## NaCl-type lithium hydride
HSE06 with spin-orbit coupling where it matters, at 300 K results
density-of-states mass of the holes in HSE06: 2.70 mₑ

## NbSI2 (C2)
r²SCAN+D4 results
volume: 32.2 Å³ per atom

## TiSn6O8 (F-43m)
r2SCAN meta-GGA results
formation energy: -1.72 eV per atom

## Li2NiO2 (P-3m1)
r2SCAN meta-GGA results
bulk modulus: 130 GPa

## Li2CaBi2 (P-3m1)
r²SCAN, from the optical spectrum results
plasma energy of the free electrons: 4.20 eV

## Ag3AuSb4Te4 (Pc)
HSE06 hybrid DFT results
calculated least direct gap: 0.73 eV

## LiMg2RuH7 (P63/mmc)
HSE06 hybrid DFT results
calculated band gap: 4.55 eV

## Sc6Ti2O13 (Amm2)
LDA, for one domain at 0 K results
size of the longitudinal piezoelectric coefficient d along c: 0.0 pC/N

## Al3Te5 (P21/c), (301) facet
r2SCAN meta-GGA results
surface energy: 0.30 J/m²

## TlFeO2 (R3m)
r²SCAN+U results
net magnetic moment: 0.00 μB per atom

## ordered Cd0.5Zn0.5O (Pna21)
a switching path (energies and Berry phases in r²SCAN) results
ideal switching field: 16.2 MV/cm

## Bi3Fe2GaO9 (Cc), (100) facet
r²SCAN+U results
surface energy: 0.69 J/m²

## Be5Si3 (Cmcm)
r2SCAN meta-GGA results
volume: 12.8 Å³ per atom

## potassium lutetium double molybdate (KLuMo2O8) (Pbcn), (010) facet
r2SCAN meta-GGA results
ionization potential: 5.82 eV

## LuSbPo3 (Pnma)
HSE06 hybrid DFT results
calculated band gap: 0.69 eV

## YCu2Zn (P63/mmc)
r2SCAN meta-GGA results
formation energy: -0.28 eV per atom

## Ni5O8 (C2/m)
r²SCAN+U results
density: 5.24 g/cm³
energy above competing phases: 88 meV/atom

## SbSiTe3 (R-3), temperature: 300
r²SCAN+rVV10 results
lattice thermal conductivity along c at 300 K by the Boltzmann equation in r2SCAN: 0.76 W/(m K)
lab value: thermal conductivity 1 W/(m K) (polycrystal, 310 K, less the electrons' part)

## Li2MgTi4Pt4In4 (P-42m)
r2SCAN meta-GGA results
volume: 17.0 Å³ per atom

## K8Hf4(O2)F22 (P-1)
r²SCAN+rVV10 results
density: 4.82 g/cm³
energy above competing phases: 24 meV/atom
cohesive energy: 5.24 eV/atom

## ZnAl2GeN4 (I-4), temperature: 300
r2SCAN meta-GGA results
lattice thermal conductivity along c at 300 K by the Boltzmann equation in r2SCAN: 73.86 W/(m K)

## mercury indium selenide (HgIn2Se4) (Fd-3m)
r²SCAN+rVV10 results
formation energy: -0.57 eV per atom

## Nb6AlSb (Pm-3), (110) facet
DFT (PBEsol) results
surface energy: 2.24 J/m²

## Cu2GaAlSe4 (P2221)
HISS results
calculated band gap by HISS: 2.23 eV
calculated excess of the least direct gap over the band gap by HISS: 0.00 eV
lab value: CuAl0.5Ga0.5Se2 (alloy): band gap 2.21 eV (single crystal, 10 K, from A exciton series, wavelength-modulated reflectivity)